Q: What does r2SCAN meta-GGA give for Li₂Ca₂Ge₅O₁₃ in P-1?
A: The volume is 13 Å³ per atom.

Task: estimate the HSE06 hybrid DFT result for Mg₃Se₂S in Cc.
Answer: volume 25 Å³ per atom

Q: What does r2SCAN meta-GGA give for Tl₂Mn₃Te₆ in C2/m?
A: The volume is 30 Å³ per atom.

Q: What does r2SCAN meta-GGA give for LiYF4 in I41/a?
A: The volume is 12 Å³ per atom.
In experiments on LiYF4 (I41/a), the volume is 11.93 Å³/atom (diffraction).

Task: estimate the r2SCAN+U result for Cr2O3(PO4) in P21.
Answer: volume 14 Å³ per atom

Q: What does r2SCAN meta-GGA give for SrMg₂N₂ in P-3m1?
A: The volume is 14 Å³ per atom.

Q: What does r2SCAN meta-GGA give for Ca3Cu2Ge3 in Cmcm?
A: The volume is 20 Å³ per atom.

Task: estimate the r2SCAN meta-GGA result for Sr₅Ag₂O₈ in I4/mmm.
Answer: volume 15 Å³ per atom

Task: estimate the DFT-LDA result for ZrSiTe in P4/nmm.
Answer: volume 20 Å³ per atom
In the lab, it shows a volume of 21.58 Å³/atom (diffraction).

Task: estimate the r2SCAN+U result for BaMnV₂O₈ in C2/c.
Answer: volume 15 Å³ per atom

Q: What does r2SCAN meta-GGA give for CoZr₂Se₄ in C2/m?
A: The volume is 21 Å³ per atom.

Q: What does r2SCAN meta-GGA give for SrPtSn in Pnma?
A: The volume is 24 Å³ per atom.
When it is measured, the volume is 23.97 Å³/atom (diffraction).